At the PBE level, Pd2 Si1 (No. 225) shows a volume of 16 Å³/atom. In the lab, Pd2 Si1 (P-62m) shows a volume of 13.94 Å³/atom (diffraction).

According to LDA, In2GaP3 (P3m1) (+0.75% uniaxial strain along [0001]) has a calculated band gap of 0.5 eV.

According to PBE+D3(BJ), Se (No. 152) has a calculated band gap of 0.4 eV. When it is measured, the band gap is 1.79 eV (hexagonal (grey, metallic), 300 K).

At the PBEsol level, Al3 Ga1 N4 (No. 156) (+3% biaxial strain in the (0001) plane, other dimensions held) (remark: without LO-TO splitting) shows a top optical phonon of 764 cm-1.

At the PBE level, C4 Hf1 Ta3 (No. 221) (at 2.5 GPa) shows a lattice constant a of 4.504 Å, a density of 13.98 g/cm³, a mean distance to the nearest neighbour of 2.252 Å, a shortest distance from C to its first shell of neighbours of 2.252 Å, a longest distance from C to its first shell of neighbours of 2.252 Å and a change in volume of -0.804 %.

At the PW91 level, Si4 Ti3 W1 (No. 6) (+1% uniaxial strain along [100], other dimensions held) shows a density of states within about 0.2 eV of the Fermi level of 0.562 states/eV per atom.

According to LDA, Ta3Al2C3Si2 (R3m) (+0.75% biaxial strain in the (10-10) plane) has a density of states within about 0.2 eV of the Fermi level of 0.231 states/eV per atom.

According to PBEsol, zinc-blende HfC (F-43m) has a volume of 16 Å³/atom.

At the PBEsol level, a two-dimensional structure of O1 Sn1 (+2% uniaxial strain in its plane, at right angles to a shortest lattice vector) shows a hole mass (harmonic mean over directions) of 0.927 m_e, an energy relative to the unstrained cell of -0.059 meV/atom and a uniaxial stress, positive in tension of 0.122 N/m.

At the HSE06 level, a two-dimensional structure of Mo1 S2 (+1.5% biaxial strain in its plane) shows an ionization energy of 6.4 eV.

According to vdW-DF-C09, W3VS4Te4 (Pm) has a calculated band gap of 0.0 eV.

At the BLYP level, Ga2 O3 (No. 148) (remark: doubtful: it includes the strain energy of another functional's geometry) shows an energy relative to the C2/m structure of 109.5 meV/atom.

At the mBJ level, Ga3Al2N5 (I-4m2) shows a calculated band gap of 3.4 eV. In the lab, Al0.4Ga0.6N (alloy, wurtzite, P63mc) shows a band gap of 4.22 eV (film, 295 K, optical transmission).

According to PBE, Li2Al2SiGe3O12 (P1) (-1.6% uniaxial strain along [100]) has a mean electron mass of 0.45 m_e.

At the LDA level, Ir1 Pt1 (No. 12) shows a calculated band gap of 0.0 eV.

According to MACE-MPA-0 (machine-learned potential), Ba2 O6 Sb1 Ta1 (No. 225) has a bulk modulus of 133 GPa.

According to PET-OMat-S (machine-learned potential), Cu2 In1 O4 Sc1 (No. 164) (-0.75% biaxial strain in the (11-20) plane) has an energy relative to the unstrained cell of 1.392 meV/atom and a mean in-plane stress, positive in tension of -2.192 GPa.

According to PBEsol, GeWO5 (Amm2) has a density of states within about 0.2 eV of the Fermi level of 0.125 states/eV per atom.

At the PBE level, Ge1 Ni2 Pt2 Si3 (No. 6) (+1.6% uniaxial strain along [010]) shows a lattice constant a of 5.409 Å, a lattice constant b of 3.598 Å, a lattice constant c of 5.892 Å, a density of 9.623 g/cm³, a mean distance to the nearest neighbour of 2.380 Å and a shortest distance from Si to its first shell of neighbours of 2.355 Å.

At the MS2 level, As1 Ga1 In1 N1 (No. 160) (remark: doubtful: it includes the strain energy of another functional's geometry) shows an energy of formation of 0.2 eV/atom.

At the HSE06 level, Bi2 Cl1 O4 Pr1 (No. 123) shows a largest spin moment on one atom of 1.804 μB.

According to PBEsol, O4 P1 Sc1 (No. 82) has an energy of formation of -2.9 eV/atom.

At the LDA level, InBN2 (Pmmn) shows a calculated band gap of 0.6 eV.

According to PBE, ScHf2TaO8 (I-4) has a volume of 11 Å³/atom.

At the PBEsol level, Cd1 Eu2 Zn1 (No. 123) (at 1 GPa) (remark: doubtful) shows a density of states within about 0.2 eV of the Fermi level of 1.427 states/eV per atom, a mean Fermi velocity of 2.059 10⁵ m/s and a spin polarisation near the Fermi level of 65.69 %.

At the HSE06+D3(BJ) level, As1 B3 Sb2 (No. 44) (+1.5% biaxial strain in the (001) plane) shows a calculated smallest direct gap of 1.890 eV.

According to PET-OMat-S (machine-learned potential), wurtzite AlAs (No. 186) (remark: without LO-TO splitting) has a top optical phonon of 351 cm-1. In the lab, AlAs (zinc blende, F-43m) shows a highest zone-centre phonon of 363 cm⁻¹ (Raman).

According to revPBE, Bi2 Y1 (No. 64) has a calculated band gap of 0.0 eV.

According to PBEsol, GdRu2 (Fd-3m) (on the lattice of GdFe2) has a mean distance to the nearest neighbour of 2.664 Å and a mean distance from the Ru site to its 6 nearest neighbours of 2.519 Å.

According to MACE-MPA-0 (machine-learned potential), Bi1 Ge1 In1 S4 (No. 160) (remark: doubtful: it includes the strain energy of another functional's geometry) has an energy of formation of -0.3 eV/atom.

According to AM05, In2Cu3Sn2 (C2/m) (remark: doubtful) has a density of states within about 0.2 eV of the Fermi level of 0.371 states/eV per atom.

According to r2SCAN+rVV10, Ba2 Fe1 Nb1 O6 (No. 123) (remark: not the ground state; doubtful: it includes the strain energy of another functional's geometry) has an energy of formation of -2.9 eV/atom.